Simulation summary

formula; space group; case; experimental value; theory; result
chromic fluoride; R-3c, #167; -; -; PBEsol; volume 11.7 Å³/atom
tetragonal zircon BiVO4; I41/amd; -; -; r2SCAN; "isotropic shear modulus 38.6 GPa; isotropic Young's modulus 105 GPa; isotropic Poisson's ratio 0.359; elastic constant C11 205 GPa; elastic constant C12 45.6 GPa; elastic constant C13 90.6 GPa"
ZnAl2O4 spinel; Fd-3m; on the r2SCAN structure; -; HSE06; computed band gap 5.97 eV
half-Heusler TiPtSn; F-43m; -; volume = 19.48 Å³/atom (diffraction); SCAN; volume 19.4 Å³/atom
europium hexaboride; Pm-3m, #221; -; a = 4.178 Å (CaB6 type, varies with boron content); PBE0; lattice constant a 4.167 Å
dimorphite (tetraarsenic trisulfide); Pnma, #62; -; -; HSEsol; "elastic constant C33 7.9 GPa; elastic constant C44 4.4 GPa; elastic constant C66 3.3 GPa"
calcite CaCO3; R-3c; -; formation enthalpy = -1206.9 kJ/mol, or -2.5017 eV/atom (calcite); HSE06; energy of formation -2.35 eV/atom
B2 LaMg; -; -; volume = 31.29 Å³/atom (diffraction); revPBE+D3; volume 29.3 Å³/atom